Calculated properties

Ga2Pt3Dy (space group P63/mmc) / r2SCAN / cell volume per atom 17 Å^3/atom
Ru2ThGe2 (space group I4/mmm) / r2SCAN / cell volume per atom 18 Å^3/atom
LiB2C2 (space group P-3m1) / r2SCAN+rVV10 / cell volume per atom 8 Å^3/atom
NaLi2Br3 (space group Cmc21) / PBEsol / cell volume per atom 27 Å^3/atom
HfH2Br2 (space group P-3m1) / optB86b-vdW / cell volume per atom 16 Å^3/atom
Sn4AgAs4P (space group R-3m) / r2SCAN+rVV10 / cell volume per atom 22 Å^3/atom
Rb2LiYF6 (space group Fm-3m) / r2SCAN / cell volume per atom 16 Å^3/atom
V2H (space group P42/nnm) / r2SCAN / cell volume per atom 10 Å^3/atom
Y4GeS3 (space group R-3m) / r2SCAN / cell volume per atom 22 Å^3/atom
Cu2NaSe2 (space group C2/m) / r2SCAN+rVV10 / cell volume per atom 21 Å^3/atom
GaNi3C (space group Pm-3m) / r2SCAN / cell volume per atom 11 Å^3/atom
ScTiMoN (space group R3m) / r2SCAN / cell volume per atom 14 Å^3/atom
MgCaN (space group R-3m) / r2SCAN+rVV10 / cell volume per atom 17 Å^3/atom
La2CN3Cl (space group Cmmm) / r2SCAN / cell volume per atom 18 Å^3/atom; vs observed: volume = 18.23 Å³/atom (293 K, diffraction)
SnSr3S (space group Pnma) / r2SCAN+rVV10 / cell volume per atom 35 Å^3/atom
Pt5TaSi (space group P4/mmm) / r2SCAN / cell volume per atom 16 Å^3/atom
RhCa2H7 (space group Cmmm) / r2SCAN / cell volume per atom 11 Å^3/atom
ZrNiGa (space group P-62m) / r2SCAN+rVV10 / cell volume per atom 15 Å^3/atom
TiCu4S4 (space group I-42m) / r2SCANh / cell volume per atom 17 Å^3/atom
BaN6 (space group P63/m) / PBEsol / cell volume per atom 24 Å^3/atom
Zn2P2S6 (space group P-1), no spin / r2SCAN+rVV10 / cell volume per atom 21 Å^3/atom
CdLuCsSe3 (space group Cmcm) / r2SCAN+rVV10 / cell volume per atom 30 Å^3/atom
TaMg2N3 (space group Immm) / r2SCAN / cell volume per atom 10 Å^3/atom
BrF5 (space group Cmc21) / r2SCAN+rVV10 / cell volume per atom 14 Å^3/atom
Rh3Hf3Ge2Si (space group P-62m) / r2SCAN / cell volume per atom 16 Å^3/atom
NaAlSe2 (space group I4/mcm) / HSE06+D3 / cell volume per atom 21 Å^3/atom; vs observed: NaAlSe2 (C2/c): volume = 24.88 Å³/atom (diffraction)
Cu8Li15Ge6 (space group R-3m) / BEEF-vdW / cell volume per atom 14 Å^3/atom
CdCs6C48 (space group Cmmm) / PBEsol / cell volume per atom 14 Å^3/atom
RbAu (space group Fm-3m) / r2SCAN / cell volume per atom 42 Å^3/atom; vs observed: RbAu (Pm-3m): volume = 34.64 Å³/atom (diffraction)
CaSb3O4Br3 (space group I4mm) / r2SCAN+rVV10 / cell volume per atom 19 Å^3/atom
GaNaSe2 (space group Fdd2) / r2SCAN+rVV10 / cell volume per atom 25 Å^3/atom
ZrSeS2 (space group Pm) / HSE06+D3 / cell volume per atom 21 Å^3/atom